crystal & symmetry & system & experiment & functional & remark & result \\
\hline
BaRuB & #129 & - & - & vdW-DF3-opt2 & - & atomic volume 25.5 Å3/atom \\
NiAs-type TiSb & P63/mmc & no spin & TiSb (P63/mmc): formation enthalpy -127 kJ/mol (give or take 0.025, at 298 K, by direct synthesis calorimetry) & r2SCAN meta-GGA & - & formation energy from the elements -0.57 eV atom⁻¹ \\
BeAlH$_5$ & #4 & - & - & r2SCAN meta-GGA & - & G-modulus 31 GPa; Young's modulus E 70 GPa \\
RbGaSn & #194 & - & - & r2SCAN+rVV10 & - & volumetric mass density 4.40 g/cm³; decomposition energy ΔE$_d$ (compound minus competing phases) 23 meV atom⁻¹; E$_{coh}$ per atom 2.71 eV atom⁻¹ \\
lithium magnesium nitride & #62 & - & - & AFQMC on cohesion (with the RPA's size correction) & - & cohesive energy from auxiliary-field quantum Monte Carlo 3.481 eV atom⁻¹; proportion of the cohesion energy arising from correlation effects 45 % \\
Ta$_2$AuAl$_3$(21$\bar{3}$0) surface & #194 & - & - & r2SCAN meta-GGA & - & work function 4.36 eV \\
Ca3Mg2Fe(CO3)6 & P-1 & - & - & r2SCAN meta-GGA & - & computed energy gap 1.28 eV \\
chalcopyrite BeSiAs$_2$ & - & - & - & diffusion Monte Carlo on cohesion (with LDA's fixed nodes) & - & DMC cohesive energy 3.76 eV atom⁻¹ \\
SrIn2I8 & I422 & - & - & r2SCAN+rVV10 & - & magnetic moment 0.00 μ_B/atom \\
ZnAl$_4$As$_4$Se & #160 & - & - & r2SCAN+rVV10 & - & formation energy from the elements -0.65 eV atom⁻¹ \\
dicobalt arsenide & #38 & - & Co2As (phase not stated): formation enthalpy -39.7 kJ/mol (298.15 K) & r2SCAN meta-GGA & - & formation energy from the elements 0.00 eV atom⁻¹ \\
Y$_{12}$Co$_6$Te & #204 & - & - & r2SCAN meta-GGA & - & highest magnetic moment on any atom 0.95 μB; volume magnetization μ$_{0M}$ 0.05 T; magnitude of the spin polarisation P at the Fermi energy 56 %; energy of the lowest non-ferromagnetic order relative to the ferromagnetic state 6 meV per magnetic atom \\
sinoite (disilicon dinitride oxide) & - & - & - & HSE06 hybrid DFT & - & computed minimum direct energy gap 6.61 eV \\
Sc(CH$_3$PO$_3$)F·H$_2$O & #19 & - & - & HSE06 hybrid DFT & - & computed energy gap 6.99 eV \\
Mg2GeSiN4 & Pc & - & - & r2SCAN+rVV10 & - & volumetric mass density 3.84 g/cm³; decomposition energy ΔE$_d$ (compound minus competing phases) 3 meV atom⁻¹; E$_{coh}$ per atom 5.07 eV atom⁻¹ \\
NdFe6Ga6 & Immm & - & - & PBEsol+DMFT at 600 K with a fixed double counting, paramagnetic & 4f levels left out; 4f moments left out & energy gap from paramagnetic DMFT 0.0 eV; largest DMFT instantaneous local moment m$_{inst}$ along the spin quantisation axis 2.31 μB; largest long-time local moment (z component, paramagnetic DMFT) 1.74 μB \\
Mn$_7$GeN$_2$ & #123 & - & - & r2SCAN with spin-orbit coupling, self-consistent & - & MAE per unit volume K in r2SCAN with self-consistent spin-orbit coupling -0.80 MJ/m³; magnetocrystalline anisotropy energy per magnetic site in r2SCAN with self-consistent spin-orbit coupling -0.090 meV \\
CaNb$_3$O$_8$ & #8 & - & - & r2SCAN meta-GGA & - & formation energy from the elements -2.95 eV atom⁻¹ \\
AuGaO2 & R-3m & - & - & HSE06 hybrid DFT & - & computed energy gap 1.02 eV \\
ZrAgIn & #216 & - & - & r2SCAN meta-GGA & - & magnetic moment 0.00 μ_B/atom \\
strontium hydroxide & #62 & - & - & r2SCAN meta-GGA & - & G-modulus 24 GPa; Young's modulus E 60 GPa \\
InAlSb$_2$ & #115 & - & - & r2SCAN+rVV10 & - & volumetric mass density 5.04 g/cm³; decomposition energy ΔE$_d$ (compound minus competing phases) 8 meV atom⁻¹; E$_{coh}$ per atom 3.21 eV atom⁻¹ \\
LaAg$_2$Bi$_2$ & #63 & - & - & r2SCAN+rVV10 & - & G-modulus 29 GPa; Young's modulus E 76 GPa \\
Ca$_6$NbO$_8$ & #225 & bands: r2scan & - & r2SCAN meta-GGA & - & bandwidth W of the frontier d manifold 0.75 eV; magnitude of the largest tight-binding hopping matrix element of the frontier d bands 0.073 eV; spread in frontier d-orbital energies ε$_d$ 0.00 eV \\
AgIn$_3$Sb$_2$Te$_2$ & #115 & - & - & r2SCAN meta-GGA & - & volumetric mass density 5.69 g/cm³; decomposition energy ΔE$_d$ (compound minus competing phases) 7 meV atom⁻¹; E$_{coh}$ per atom 2.77 eV atom⁻¹ \\
Lu$_4$CoGe$_8$ & #25 & - & - & r2SCAN meta-GGA & - & formation energy from the elements -0.57 eV atom⁻¹ \\
AuSiP(01$\bar{1}$5) surface & #160 & - & - & r2SCAN meta-GGA & may be polar & surface energy per unit area 0.95 J/m2 \\
PdAg$_2$ & #164 & - & - & r2SCAN meta-GGA & - & atomic volume 16.4 Å3/atom \\
BaBe$_3$O$_4$ & #190 & - & - & AFQMC on cohesion (with the RPA's size correction) & - & cohesive energy from auxiliary-field quantum Monte Carlo 5.928 eV atom⁻¹; proportion of the cohesion energy arising from correlation effects 27 % \\
chalcopyrite cadmium tin arsenide(312) surface & - & - & - & r2SCAN meta-GGA & - & surface energy per unit area 0.66 J/m2 \\
Cu$_2$TcI$_6$ & #14 & - & - & HSE06 hybrid DFT & - & computed energy gap 1.55 eV \\
CaCdZn$_2$Te$_4$ & #121 & - & - & r2SCAN+rVV10 & - & K$_0$ 41 GPa \\